First-principles data

When Cu2Ga2STe3 (C2) is calculated with PBEsol, the B0 is 63 GPa.
We ran GW (G0W0 from r2SCAN) on Cs2Li4PSb (Pmm2) and found that its calculated VBM–CBM gap is 1.7 eV.
We ran SevenNet-0 (machine-learned potential) on orthorhombic F2 H1 K3 (Immm, orthorhombic) and found that its Voigt–Reuss–Hill shear modulus is 14.45 GPa, its isotropic Young's modulus in the Voigt–Reuss–Hill (VRH) scheme is 36.75 GPa, its Poisson's ratio (Voigt–Reuss–Hill average) is 0.271, its polycrystalline longitudinal sound velocity is 4.711 km/s, its speed of sound (shear waves, polycrystal) is 2.639 km/s and its elastic-constant Debye temperature TD is 317.8 K.
When tetragonal La1 Pd1 Si1 (I41md, tetragonal) (+2.25% uniaxial strain along [110], other dimensions held) is calculated with r2SCAN+SOC, the calculated VBM–CBM gap is 0.0 eV.
We ran vdW-DF3-opt1 on Cd4SeTe3 (Pm) (-0.5% biaxial strain in the (001) plane) and found that its calculated direct band gap is 0.283 eV.
When tetragonal Au3 Li1 (P4/mmm, tetragonal) is calculated with r²SCAN, the ΔEf is -0.3 eV atom⁻¹.
When monoclinic ordered ZrS0.5SeTe0.5 (Cm, monoclinic) (-0.5% uniaxial strain along [010]) is calculated with HSE06+D3(BJ), the DOS within ~0.2 eV of EF is 0.044 states/eV per atom, the E_strained − E_unstrained is 0.224 meV/atom and the uniaxial stress (tension positive) is -0.532 GPa.
We ran rev-vdW-DF2 on tetragonal B2 Nb1 Ti2 (P4/mbm, tetragonal) and found that its cell volume per atom is 12 A^3/atom.
When orthorhombic Al1 Mn1 Sn1 (Pnma, orthorhombic) (+0.8% biaxial strain in the (001) plane) is calculated with r²SCAN (remark: without LO-TO splitting), the ω_max(Γ) is 386 1/cm.
When monoclinic As2 B5 N2 P1 (Cm, monoclinic) is calculated with LDA (remark: doubtful: it includes the strain energy of another functional's geometry), the ΔEf is -0.2 eV atom⁻¹.
We ran PBEsol on rhombohedral Cd4 Pb1 S1 Te4 (R3m, rhombohedral) (remark: without LO-TO splitting) and found that its ω_max(Γ) is 253 1/cm.
We ran PET-MAD-S 1.6 (machine-learned potential) on Ag4Cl3Br (Pm-3m) and found that its cell volume per atom is 22 A^3/atom.
We ran PBEsol on tetragonal Al1 Nb1 Ti1 W1 (I-4m2, tetragonal) and found that its cell volume per atom is 16 A^3/atom.
When tetragonal Be1 Hg1 S4 Zn2 (I-42m, tetragonal) is calculated with r²SCAN, the lowest optical phonon frequency at Γ (imaginary shown as negative) is 61.12 1/cm.
We ran r²SCAN on tetragonal Ru2 Ti1 Y1 (P4/mmm, tetragonal) and found that its lattice parameter a is 3.189 Å, its cell parameter along the c axis is 6.625 Å, its volumetric mass density is 8.353 g/cc and its average nearest-neighbour interatomic distance is 2.741 Å.
When Cs2PuCl6 (P-3m1) is measured, the formation enthalpy is -466.9 kcal/mol (298 K, solution calorimetry). We ran r²SCAN on trigonal Cs2PuCl6 (dicesium plutonium hexachloride) (P-3m1, trigonal) and found that its ΔEf is -2.3 eV atom⁻¹.
We ran r²SCAN on tetragonal ordered Rb0.5K0.5LiSe (P4mm, tetragonal) (-1.5% biaxial strain in the (110) plane) and found that its strain perpendicular to the (110) plane is 0.645 %.
We ran r²SCAN on orthorhombic C1 Ge3 Nb1 Si3 (Pmm2, orthorhombic) and found that its DOS within ~0.2 eV of EF is 0.414 states/eV per atom.
When BaGa2O4 (P21) is calculated with r²SCAN, the cell volume per atom is 16 A^3/atom.
We ran RPA@r2SCAN on TiIr2In (Fm-3m) and found that its ΔEf is -0.5 eV atom⁻¹.
We ran SevenNet-0 (machine-learned potential) on tetragonal Ge1 Mn2 Pt1 (P4/mmm, tetragonal) (remark: without LO-TO splitting) and found that its ω_max(Γ) is 192 1/cm.
We ran HSE06 on monoclinic Ga3 P4 Sr2 Tl1 (Cm, monoclinic) and found that its electron effective mass m* is 0.11 m_e.
We ran CHGNet 0.3.0 (machine-learned potential) on cubic ordered GaSb0.75P0.25 (P-43m, cubic) (-4.5% uniaxial strain along [111]) (remark: without LO-TO splitting) and found that its ω_max(Γ) is 258 1/cm.
We ran TASK on tetragonal GaAsO4 (gallium orthoarsenate) (I-4, tetragonal) and found that its directional harmonic mean hole mass ⟨1/mh*⟩⁻¹ is 3.673 m_e.
We ran rev-vdW-DF2 on rock salt lead(II) selenide (+0.5% biaxial strain in the (110) plane) and found that its lowest optical phonon frequency at Γ (imaginary shown as negative) is 40.38 1/cm.
We ran PBEsol on cubic Co3 Ga1 (Fm-3m, cubic) (remark: doubtful) and found that its magnetic moment per atom is 1.0 μB per atom.
When trigonal Mo1 S3 Sn1 Te1 (P3m1, trigonal) is calculated with r2SCAN+D3(BJ), the lowest optical phonon frequency at Γ (imaginary shown as negative) is 21.35 1/cm.
We ran OFR2 on orthorhombic Cd1 Hf2 N1 (Cmcm, orthorhombic) and found that its ΔEf is -1.1 eV atom⁻¹.
Measurements on unstrained NiSi2 (Fm-3m) find a plasma energy of 4.6 eV (Drude fit to optical constants). Measurements on unstrained NiSi2 (Fm-3m) find a plasma energy of 4.6 eV. When fluorite-type nickel disilicide (+1% biaxial strain in the (001) plane) is calculated with r2SCAN+rVV10, the DOS within ~0.2 eV of EF is 0.273 states/eV per atom, the Fermi velocity averaged over the Fermi surface is 6.592 10⁵ m/s, the Drude plasma energy ħω_p averaged over directions is 5.320 eV, the free-carrier plasma energy in the ab plane is 5.370 eV, the Drude plasma frequency for light polarized along c is 5.220 eV and the bulk resistivity × MFP, directional mean is 14.01 10⁻¹⁶ Ω m².
We ran r²SCAN on InGa5PAs5 (Pmm2) and found that its lowest optical phonon frequency at Γ (imaginary shown as negative) is 48.57 1/cm, its isotropic average of the lattice thermal conductivity tensor at 300 K is 20.38 W/(m·K) and its isotopically pure lattice thermal conductivity κ_pure at 300 K, averaged over x, y and z is 20.64 W/(m·K).
When orthorhombic Ba1 In2 (Imma, orthorhombic) is calculated with PBEsol (remark: without LO-TO splitting), the ω_max(Γ) is 141 1/cm.
When monoclinic ordered Mg0.25Cd0.75Te0.75Se0.25 (Pm, monoclinic) is calculated with PBEsol, the ΔEf is -0.5 eV atom⁻¹.